Computed values

| Formula | Space group | Functional | Result | experimental value |
|---|---|---|---|---|
| Ag3In | P-3m1 | CHGNet 0.3.0 (machine-learned potential) | volume 19.7 Å³ per atom | Ag3In (Pm-3m): volume = 17.79 Å³/atom (diffraction) |
| Al4SbAs3 | I-42m | DFT-PBE | formation energy -0.39 eV per atom | - |